First-principles data

Measurements on MgSiN2 (Pna21) find a smallest direct gap of 6.35 eV (film, optical transmittance). At the PBE level, the orthorhombic MgSiN2 (100) surface (thickness t = 13.3 Å) shows a calculated smallest direct gap of 2.298 eV.

According to HSE06@PBE, the Al2PAs (11-20) surface (space group R3m) (thickness t = 7.9 Å) has a calculated smallest direct gap of 2.297 eV.